According to r2SCAN+U, Cd2MnPuO6 (R-3) has a VBM offset between the two spin channels of 0.96 eV and an opposite-spin conduction band edge above the CBM of 0.83 eV.
According to r2SCAN, cubic Al4NbHf (F-43m) has an average Bader charge of Hf of 1.06 e, an average Bader charge of Nb of 0.16 e and an average Bader charge of Al of -0.30 e.
According to r2SCAN with spin–orbit coupling, tetragonal CuFr2BrCl6 (I4/mmm) has a SOC-corrected r2SCAN band gap of 0.70 eV.
At the r2SCAN level, monoclinic Sc6SeS3 (P21/m) (remark: metallic, and in good metals electrons carry most of the heat) shows a Pugh's ratio B/G of 1.91, a vl of 6.27 km s⁻¹, a transverse acoustic velocity of 3.48 km s⁻¹, a Debye sound velocity vD of 3.88 km s⁻¹, a TD of 428 K and a minimum phonon thermal conductivity of 1.0 W/mK.
At the r2SCAN level, trigonal LiRbSiF6 (P312) shows a size of the Li NMR quadrupolar coupling CQ of 0.043 MHz, a maximum lithium nuclear quadrupole resonance (NQR) frequency of 0.022 MHz, a Vzz(Si) of 0.045 ×10²¹ V/m², a Si-site field-gradient asymmetry parameter of 0.00, a Vzz(F) of 11.4 ×10²¹ V/m² and a F-site field-gradient asymmetry parameter of 0.12.
At the HSE06 level, monoclinic Ba2O2F2 (C2/m) shows a calculated band gap Eg of 5.03 eV.
According to r2SCAN, cubic In3S4 (Fd-3m) has a volume of 24.1 Å³/atom. When it is measured, the volume is 22.02 Å³/atom (diffraction).
At the r2SCAN level, monoclinic Cu6NiSc2 (C2/m) shows a Vzz(Sc) of 1.85 ×10²¹ V/m², a Sc-site field-gradient asymmetry parameter of 0.15, a size of the Sc NMR quadrupolar coupling CQ of 9.85 MHz, a maximum scandium nuclear quadrupole resonance (NQR) frequency of 2.11 MHz, a Vzz(Ni) of -6.19 ×10²¹ V/m² and a Ni-site field-gradient asymmetry parameter of 0.05.
At the r2SCAN level, monoclinic SnNa2KF8 (P2/m) shows a heat of formation of -2.70 eV per atom.
According to r2SCAN+rVV10, Tl3BiSc2Se6 (C2/m) has a shortest Sc–Se bond length of 2.73 Å, a shortest Bi–Se bond length of 2.90 Å and a shortest Tl–Se bond length of 3.17 Å.
At the r2SCAN level, SrNi4SbAs2 (P4/mmm) shows an average Bader charge of Sr of 1.44 e, an average Bader charge of Ni of -0.02 e, an average Bader charge of Sb of 0.17 e and an average Bader charge of As of -0.76 e.
At the r2SCAN level, tetragonal SnCu8S8 (P-4m2) shows a ħω_p of 2.78 eV, an RMS Fermi velocity of 2.78 ×10⁵ m/s, a resistivity–mean free path product (ρλ) of 19.7 ×10⁻¹⁶ Ω m², a minimum unscreened plasma frequency of 2.46 eV, a highest plasma frequency ωp in any direction of 2.93 eV and a resistivity × MFP along the best axis of 18.2 ×10⁻¹⁶ Ω m².
According to r2SCAN+rVV10 shifted to the HSE06 gap, Sr3GeS4 (Pmm2) has a refractive index at 589 nm for light polarized along a of 2.93, a real part of the refractive index for E ∥ b at 589 nm of 2.60 and a refractive index nc at 589 nm of 2.34.
According to r2SCAN+rVV10, orthorhombic MoTaS4 (Cmm2) (remark: elastically unstable) has an elastic constant C11 of 221 GPa, an elastic constant C12 of 11.2 GPa, an elastic constant C13 of 54.2 GPa, an elastic constant C22 of 47.6 GPa, an elastic constant C23 of 4.1 GPa and an elastic constant C33 of 217 GPa.
According to r2SCAN, monoclinic ScY2LaSe4 (P2/m) has a Vzz(La) of -1.33 ×10²¹ V/m², a La-site field-gradient asymmetry parameter of 0.39, a size of the La NMR quadrupolar coupling CQ of 6.62 MHz, a maximum lanthanum nuclear quadrupole resonance (NQR) frequency of 1.40 MHz, a Vzz(Sc) of -0.21 ×10²¹ V/m² and a Sc-site field-gradient asymmetry parameter of 0.34.
At the r2SCAN level, monoclinic GeO2 (C2) shows an elastic constant C46 of 5.1 GPa.